Simulation summary

- CoPtAl6 intermetallic in P-6m2: PET-OMat-S (machine-learned potential) volume 15.3 Å³/atom
- LiPtCrF6 in P-31c: PBE+U volume 12.3 Å³/atom
- Ge: GFN1-xTB (tight binding) volume 24.4 Å³/atom; vs experiment: volume 22.64 Å³/atom (298 K, diffraction)
- TiMoCo4 intermetallic in F-43m: DFT-PBE volume 12.1 Å³/atom